First-principles data

Al4PAs2Sb (space group I-42m, No. 121), uniaxial [100] strain of +3% by PET-OMat-S (machine-learned potential) -> min. optical phonon freq. at Γ (imag. as negative) 88.22 1/cm, average lattice thermal conductivity at 300 K 29.95 W/(m·K), lattice thermal conductivity perpendicular to the c axis at 300 K 31.23 W/(m·K), lattice thermal conductivity parallel to c (300 K) 27.39 W/(m·K), average κL at 300 K (isotopically pure) 30.32 W/(m·K)
CsYMgSe3 (space group Cmcm) by PET-OMAD-S (machine-learned potential) -> bulk elastic modulus 23 GPa
cesium hexafluorogermanate (space group Fm-3m, No. 225) by DFT-PBEsol -> volume per atom 20 Å3/atom; vs measured: volume 20.18 Å³/atom (diffraction)
FeCu4S4 (space group I-42m) by MACE-MPA-0 (machine-learned potential) -> min. optical phonon freq. at Γ (imag. as negative) 83.53 1/cm
Hf3TiCN2 (space group I4mm, No. 107) by MACE-MPA-0 (machine-learned potential) -> volume per atom 13 Å3/atom
titanite-type CaGe2O5 (space group C2/c, No. 15), uniaxial ε_[010] = -3%, ε⊥ = 0 by DFT-PBEsol -> E_strained − E_unstrained 9.611 meV/atom, uniaxial stress (tension positive) -9.154 GPa
CaMg2AsSb (space group P3m1, No. 156) by DFT-PBEsol -> theoretical energy gap 0.9 eV
Cs4TeSeS4 (space group Cm, No. 8) by DFT-PBEsol -> volume per atom 34 Å3/atom
Sr3Zn3BiAs2H3 (space group R3, No. 146) by DFT-PBEsol -> volume per atom 19 Å3/atom
CaLaNS (space group R3m) by PET-MAD-S 1.6 (machine-learned potential) -> bulk elastic modulus 78 GPa
NaRuO3 (space group R-3c, No. 167) by PBEsol+SOC -> density of states within about 0.2 eV of the Fermi energy 0.437 states/eV per atom, largest single-site spin moment (m_max) 1.033 μ_B, largest magnitude of the atomic orbital moment μL 0.019 μ_B
CdGa2 (space group I41/amd, No. 141) by PET-OMat-S (machine-learned potential) -> largest normal-mode wavenumber at the simulation cell's Brillouin-zone center 213.3 1/cm
KAlSi (space group P63/mmc, No. 194) by PET-OMat-S+D3(BJ) (machine-learned potential) -> second-order elastic constant C44 13.12 GPa, Poisson's ratio (Voigt–Reuss–Hill average) 0.205, polycrystalline P-wave velocity 5.869 km/s, shear sound speed (polycrystalline) 3.575 km/s, Debye temperature ΘD from the average sound velocity 389.7 K
YTiZr (space group P3m1, No. 156) by DFT-r2SCAN -> in-plane ρ0 × λ (⊥ c) 10.07 10⁻¹⁶ Ω m², ρλ along the c-axis 13.36 10⁻¹⁶ Ω m²
YBi3O4Se2 (space group Amm2, No. 38), (001) biaxial strain, ε = +0.5% by DFT-PBEsol (remark: without LO-TO splitting) -> highest-frequency Γ mode without LO–TO splitting 515 1/cm
NbPdGe (space group I4/mmm, No. 139) by DFT-r2SCAN -> theoretical energy gap 0.0 eV